Simulation summary

[PBE+U] YFeSi2O7 (space group C2): largest local spin magnetic moment μ_spin = 4.360 Bohr magnetons
[LDA] Fe (space group Im-3m), started as Fmmm: density = 8.889 g/cm3, average nearest-neighbour interatomic distance = 2.384 angstrom, lattice constant a = 2.753 angstrom, min. NN distance for Fe = 2.384 angstrom; vs observed: density = 7870 kg/m³ (at STP), a = 2.866 Å (bcc, ferrite phase in carbon steel)
[PBE+D3(BJ)] antimony sulphoiodide (SbSI) (space group Pnma), [010]–[100] shear strain: +3%: electron effective mass = 0.33 m_0
[PBEsol] Ga4AgAu (space group Pmn2_1), under biaxial strain of -0.8% in the (010) plane: maximum first-shell Au–neighbour separation r_max = 2.870 angstrom, out-of-plane strain normal to (010) = 0.942 %
[PET-MAD-S 1.6 (machine-learned potential)] TaTiC2 (space group P4/mmm): ΔHf = -0.9 eV/atom
[PBEsol] CsBa (space group C2/m), +1% uniaxial strain along [010], other dimensions held: mean density of states in a window of roughly ±0.2 eV centred on EF = 1.443 states/eV per atom, strain-induced change in total energy = 0.089 meV atom⁻¹, tension-positive uniaxial stress = 0.063 GPa
[SCAN] PtCo (space group Pm-3m): V/N = 14 A^3/atom; vs observed: PtCo (P4/mmm): volume = 13.34 Å³/atom (diffraction)
[PBEsol] ordered Ga0.5Al0.5Sb (space group P3m1), under uniaxial strain of -0.75% in the [11-20] direction: strain-induced change in total energy = 0.453 meV atom⁻¹, tension-positive uniaxial stress = -0.630 GPa
[PBEsol] Zr2SrBaO6 (space group P4/mmm), under biaxial strain of -2% in the (001) plane: lattice constant a = 4.079 angstrom, lattice constant c = 8.407 angstrom, density = 5.977 g/cm3, average nearest-neighbour interatomic distance = 2.221 angstrom, shortest bond length from Sr to its first coordination sphere = 2.884 angstrom, maximum first-shell Sr–neighbour separation r_max = 2.885 angstrom
[PBE] GeBi2S2Te2 (space group Imm2): density = 6.219 g/cm3, average nearest-neighbour interatomic distance = 2.675 angstrom, lattice constant a = 5.752 angstrom, length of lattice vector b = 6.182 angstrom, lattice constant c = 12.16 angstrom, avg. NN distance at the Bi site (6 neighbors) = 3.034 angstrom
[PBEsol] CdZnSe2 (space group P3m1), -2% uniaxial strain along [1-100]: V/N = 25 A^3/atom
[PBEsol] Ga2Sb3N4As (space group Imm2) (remark: doubtful): mean density of states in a window of roughly ±0.2 eV centred on EF = 0.212 states/eV per atom
[PBEsol] Hf2PbSrO6 (space group P4_2/mcm): ΔHf = -3.1 eV/atom
[WC] Nb3V3Sn2 (space group R32): ΔHf = -0.1 eV/atom
[WC] 2H-copper scandium oxide: calculated Eg^dir = 2.437 eV; vs observed: CuScO2 (3-layer polytype, R-3m): optical gap = 3.88 eV (powder, UV-vis absorption spectra)
[rev-vdW-DF2] 2H-WS2 (space group P63/mmc): ΔHf = -1.0 eV/atom; vs observed: formation enthalpy = -62 kcal/mol (298 K)
[PBE] GaInZn4O7 (space group P6_3/mmc), under biaxial strain of -1.2% in the (0001) plane: out-of-plane strain normal to (0001) = 1.012 %
[MACE-MPA-0 (machine-learned potential)] Ir3Mo7 (space group P3m1): V/N = 15 A^3/atom
[r2SCAN] mercury(II) sulfide (HgS) (space group P6_3mc): V/N = 26 A^3/atom; vs observed: HgS (F-43m): volume = 25.05 Å³/atom (diffraction)
[PBEsol] Pb2HfTiO6 (space group P4/mmm): V/N = 13 A^3/atom
[rVV10] cadmium monoxide (CdO) (space group P4/nmm): density = 7.271 g/cm3, average nearest-neighbour interatomic distance = 2.278 angstrom, lattice constant a = 4.250 angstrom, lattice constant c = 3.248 angstrom, avg. NN distance at the Cd site (4 neighbors) = 2.278 angstrom; vs observed: CdO (Fm-3m): density = 8.15 g/cm³ (293 K, crystalline)
[LDA (VWN)] Ta4WC5 (space group I4/m), +3% uniaxial strain along [001]: mean density of states in a window of roughly ±0.2 eV centred on EF = 0.366 states/eV per atom
[SevenNet-0 (machine-learned potential)] Na2Mg3P2S (space group P4/mmm), under biaxial strain of -1.6% in the (001) plane: strain-induced change in total energy = 3.626 meV atom⁻¹, direction-averaged in-plane stress σip (positive for tension) = -1.960 GPa
[PBEsol] half-Heusler CuCdSb: mean density of states in a window of roughly ±0.2 eV centred on EF = 0.332 states/eV per atom, average electron speed at the Fermi level = 8.538 10⁵ m/s